## Eu$_2$O$_2$(SO$_4$) (C2/c, #15)
PBE+D3 results
formation energy: -2.44 eV/atom

## rhodochrosite (MnCO3) (R-3c, #167)
vdW-DF2 results
bulk modulus: 94 GPa
experiment: bulk modulus 114 GPa (rhodochrosite, 300 K)

## Mn$_7$SiO$_{12}$ (I4$_1$/acd, #142)
r2SCANh results
formation energy: -2.27 eV/atom
experiment: formation enthalpy -4260 kJ/mol (braunite, 298.15 K)

## siderite (FeCO$_3$)
r2SCAN+D4 results
spin moment of Fe: 3.42 μB
experiment: ordered moment 5 μB (calcite type, for Fe, neutron diffraction)

## α-BiNbO$_4$
PBE+D3 results
remark: of the electrons alone, at long wavelengths
refractive index: 2.47
birefringence: 0.133

## CeNi2Al3 (P6/mmm)
rev-vdW-DF2 results
net magnetic moment: 0.00 μB/atom

## Cs2CdSn3Se8 (P212121)
vdW-DF-cx results
lattice constant a: 7.911 Å
lattice constant b: 12.533 Å
lattice constant c: 18.457 Å
experiment: a = 7.934, b = 12.734, c = 18.539 Å (293 K, diffraction, on the paper's own axes)

## orthorhombic CuFe$_2$S$_3$
vdW-DF3-opt2 results
lattice constant a: 6.193 Å
lattice constant b: 10.812 Å
lattice constant c: 6.255 Å
experiment: a = 6.226, b = 11.102, c = 6.455 Å (diffraction, on the paper's own axes)

## CrB-type ZrNi
optB86b-vdW results
volume: 16.4 Å³/atom
experiment: volume 16.65 Å³/atom (diffraction)

## CaB$_6$ (Pm$\bar{3}$m, #221)
vdW-DF2 results
bulk modulus: 147 GPa
experiment: bulk modulus 170 GPa (powder, synchrotron XRD in a diamond anvil cell at room temperature)

## rocksalt RbBr
vdW-DF-cx results
longitudinal speed of sound: 2.55 km/s
transverse speed of sound: 1.41 km/s
Debye temperature: 128 K
experiment: longitudinal speed of sound 2.59 km/s (at 298 K), transverse speed of sound 1.382 km/s (NaCl structure, polycrystal, derived from elastic constants and density, VRH average), Debye temperature 130 K (298 K, from elastic constants)

## FeSi-type OsSi
r2SCANh results
computed band gap: 1.10 eV
experiment: band gap 0.34 eV (direct)